## Nb3V2CN4 (Amm2, No. 38), biaxially strained by +4.5% in the (010) plane
DFT-r2SCAN results
first-shell Nb bond distance (max.): 2.313 angstrom
out-of-plane strain ε⊥ for the (010) orientation: -2.150 %

## InSb (P63mc, No. 186), keeping the GaSb lattice
WC results
remark: without LO-TO splitting
maximum zone-center phonon frequency (no LO-TO splitting): 230 cm⁻¹
measured: unstrained InSb (zinc blende, F-43m): highest zone-centre phonon = 180 cm⁻¹ (Raman spectroscopy)

## atokite (Pd3Sn), ε_[111] = +1%, uniaxial
MACE-MPA-0+D3(BJ) (machine-learned potential) results
remark: without LO-TO splitting
maximum zone-center phonon frequency (no LO-TO splitting): 211 cm⁻¹

## ordered InTe0.5S0.5 (P4/mmm, No. 123)
DFT-r2SCAN results
near-Fermi-level density of states (DOS, window half-width ≈ 0.2 eV): 0.335 states/eV per atom
average Fermi velocity: 9.475 10⁵ m/s

## cubic GaAs, biaxially strained by -1% in the (001) plane
DFT (LDA) results
electron band mass: 0.03 m0
measured: unstrained GaAs (F-43m): electron mass = 0.067 m_e (bulk)

## GaB3N2P2 (R3m, No. 160)
GFN1-xTB (tight binding) results
atomic volume: 10.7 Å3/atom

## CuSbTe2 (R-3m, No. 166)
DFT-PBEsol results
near-Fermi-level density of states (DOS, window half-width ≈ 0.2 eV): 0.335 states/eV per atom
average Fermi velocity: 8.903 10⁵ m/s

## AlGe2TaO6 (Fm-3m, No. 225)
MACE-MPA-0 (machine-learned potential) results
atomic volume: 11.6 Å3/atom

## Li2HOCl (Pnma, No. 62)
DFT-PBEsol results
remark: without LO-TO splitting
maximum zone-center phonon frequency (no LO-TO splitting): 3547 cm⁻¹

## Ag3In5Sn3Sb (Amm2, No. 38)
DFT (LDA) results
near-Fermi-level density of states (DOS, window half-width ≈ 0.4 eV): 0.418 states/eV per atom

## ZrMoN2 (P-6m2, No. 187)
SevenNet-0 (machine-learned potential) results
ΔEf: -0.91 eV atom⁻¹

## Co2ZnAs (Fm-3m, No. 225)
r2SCAN+rVV10 results
magnetization M: 0.41 Bohr magnetons per atom